Computed values

r2SCAN predicts that Ga substituting for Cd in Cs2CdI4 (space group P21/m) (1 in 4) has a total spin moment per cell of 1 Bohr magnetons and a largest local spin magnetic moment μ_spin of 0.292 Bohr magnetons.
HSEsol gives a (100)-oriented TiAl₆ surface (space group No. 12) (4.7 Å thick film) a vacuum work function of 4.00 eV.
PET-OMAD-S (machine-learned potential) gives MgZnPb₆S₈ (space group No. 2) a bulk modulus B0 of 43 GPa.
HSE06 predicts that the point defect Ta_Mn in L12 MnPt₃ (1 of 8 replaced) (remark: doubtful) has an electronic density of states near the Fermi level (within about 0.4 eV) of 0.462 states/eV per atom.
TASK gives Sb substituting for S in Al2SSe2 (space group I41md) (1 in 6) (remark: doubtful) a theoretical widest DOS gap near the Fermi level EF of 1.671 eV.
PBEsol gives MgCdZnS₃ (space group No. 44) a theoretical electronic band gap of 1.90 eV.
EV93 gives scheelite-type LuVO₄ a theoretical widest DOS gap near the Fermi level EF of 2.724 eV and a theoretical highest occupied to lowest unoccupied eigenvalue gap of 2.724 eV. Experiment gives LuVO4 (I41/amd) a band gap of 3.76 eV (optical absorption).
r2SCAN predicts that Ni substituting for Ir in RuIr3 (space group P63/mmc) (1 in 18) has a substitutional energy of 0.17 eV.
HSE03 predicts that the (101) surface of Pd5Cu4 (space group I4/mmm) (10.1 Å film) has an electronic density of states near the Fermi level (within about 0.2 eV) of 0.454 states/eV per atom.
r2SCAN gives RhIn₅ (space group No. 51) an electronic density of states near the Fermi level (within about 0.4 eV) of 0.340 states/eV per atom.
HSE06 predicts that Bi2Ge2O7 (space group C2/m) has a heat of formation of -1.52 eV per atom.
PBEsol predicts that a (001)-oriented CoPt surface (space group No. 129) (7.2 Å thick film) has a vacuum work function of 5.57 eV.
PET-OMat-S (machine-learned potential) gives Ti3VTe8 (space group R-3m) (remark: doubtful: it includes the strain energy of another functional's geometry) a heat of formation of -0.60 eV per atom.
HSE06 predicts that the point defect Hᵢ× in YCuS₂ (space group No. 14) (vs. pure elements, 32 atoms/cell) (remark: doubtful: it includes the strain energy of another functional's geometry) has a formation enthalpy of 1.56 eV.
r2SCAN gives Ta₉VMo₆ (space group No. 8) (dopants on mutually distant sites) an electronic density of states near the Fermi level (within about 0.4 eV) of 0.887 states/eV per atom and a defect–defect interaction energy (negative if attractive) of -0.084 eV.
HSE06 gives the (11-20) surface of CaMg2AsSb (space group P3m1) (6.7 Å film) a surface energy of 0.76 J/m².